{"formula": "Li2CrOF5", "sg": "Cm", "case": "on the lattice of Li2MoOF5", "xc": "DFT-HSE06", "largest spin moment on one atom [μB]": 1.043}
{"formula": "Mn2Fe2PdPt", "sg": "P2/m, #10", "xc": "DFT-PBEsol", "remark": "not the ground state; doubtful: two programs disagree under PBEsol", "largest spin moment on one atom [μB]": 3.154}
{"formula": "SrFe2S4", "sg": "I4/m, #87", "xc": "TASK", "largest spin moment on one atom [μB]": 3.625}
{"formula": "Sm3YO4Br4", "sg": "I4mm", "xc": "DFT-HSE06", "remark": "doubtful: it relaxed to a cell whose proportions differ from the given one's by over 8%", "largest spin moment on one atom [μB]": 4.890, "energy of mixing from SmOBr and YOBr in the P4/nmm structure [meV/atom]": 1.314}
{"formula": "Ba2RuInO6", "sg": "Fm-3m, #225", "xc": "DFT-r2SCAN", "remark": "not the ground state", "largest spin moment on one atom [μB]": 1.759}
{"formula": "NiCN2", "sg": "R-3m", "xc": "DFT-HSE06", "largest spin moment on one atom [μB]": 1.658}
{"formula": "NaMnCl3", "sg": "R-3", "case": "+3% biaxial strain in the (11-20) plane", "xc": "LMBJ", "largest spin moment on one atom [μB]": 4.511}
{"formula": "Ba2LaRuO6", "sg": "P-1, #2", "case": "at a pressure of 16 GPa", "xc": "DFT-r2SCAN", "remark": "not the ground state", "largest spin moment on one atom [μB]": 1.752, "experiment": "Ba2LaRuO6 (P-1) at ambient pressure: ordered moment = 1.96 μB (powder, for Ru, neutron diffraction)"}
{"formula": "CuSiO3", "sg": "Pmma", "case": "+1% biaxial strain in the (001) plane, other dimensions held", "xc": "PBEsol+SOC", "remark": "not the ground state", "largest spin moment on one atom [μB]": 0.634, "largest orbital moment on one atom, in size [μB]": 0.066}
{"formula": "ruthenium(III) bromide", "sg": "C2/m, #12", "xc": "DFT (LDA)", "largest spin moment on one atom [μB]": 0.735, "experiment": "RuBr3 (BiI3-type honeycomb, R-3): ordered moment = 0.74 μB (for Ru, 3 K, neutron powder diffraction)"}
{"formula": "Cu2NiSiO4", "sg": "P2/m, #10", "xc": "AM05+U", "largest spin moment on one atom [μB]": 1.741}
{"formula": "CaMo2O4", "sg": "I41/amd, #141", "case": "under uniaxial strain of +3.6% in the [100] direction", "xc": "PBEsol+U+SOC", "largest spin moment on one atom [μB]": 2.537, "largest orbital moment on one atom, in size [μB]": 0.079}